Simulation summary

Calculations on Sn₂TiTe₆ [R3̄, No. 148] (R3 atomic arrangement with 33% mixed pairs) with rev-vdW-DF2 yield a V/N of 30.2 Å3/atom.
Calculations on CoCu [Pm-3m] with PET-OMat-S (machine-learned potential) yield a V/N of 11.3 Å3/atom.
With hybrid DFT (HSE06), we obtain for ditungsten boride (W₂B) [I4/mcm, No. 140] (ε_[001] = -1.5%, uniaxial) a V/N of 12.1 Å3/atom. Experimentally, unstrained W2B (I4/mcm) has a volume of 12.26 Å³/atom (diffraction).
Calculations on Ru2Cu4Al5In3 [C2] with PET-OMat-S (machine-learned potential) yield a V/N of 16.5 Å3/atom.
With DFT (r2SCAN), we obtain for MgHg₃CdTe₅ [R3m, No. 160] (under 1.5 GPa) a V/N of 33.9 Å3/atom.
With rev-vdW-DF2, we obtain for Mo3S4Se2 [Cm] (at 2 GPa) a V/N of 17.9 Å3/atom.
With hybrid DFT (HSE06), we obtain for Mo₅Ti₃ [P4/mmm, No. 123] a V/N of 15.5 Å3/atom.
With rev-vdW-DF2, we obtain for Lu2GeBr2 [P-3m1] a V/N of 27.1 Å3/atom.
With HSE03, we obtain for Ti2Fe2Rh2GaAl [P-4m2] a V/N of 13.0 Å3/atom.
With DFT-PBEsol, we obtain for PbGaMg₄ [R3̄m, No. 166] a V/N of 24.4 Å3/atom.
With revTPSS, we obtain for KFe₂Se₂ [I4/mmm, No. 139] a V/N of 20.3 Å3/atom.
Calculations on PdCs₂Se₂ [Immm, No. 71] with DFT (r2SCAN) yield a V/N of 32.8 Å3/atom.
Calculations on AuCuRu₄Sc₆ [I4/mmm, No. 139] with DFT (r2SCAN) yield a V/N of 17.0 Å3/atom.
Calculations on MnTa₂Se₄ [C2/m, No. 12] (magnetic configuration: parallel) with optB86b-vdW yield a V/N of 19.8 Å3/atom.
With DFT-PBEsol, we obtain for cubic VSrO₃ [Pm3̄m, No. 221] (remark: doubtful) a V/N of 11.1 Å3/atom. In experiments on it, the volume is 11.33 Å³/atom (diffraction).
With MACE-MPA-0 (machine-learned potential), we obtain for WLuBa₂O₆ [P4/mmm, No. 123] (ε_[100] = -1%, uniaxial) a V/N of 15.1 Å3/atom.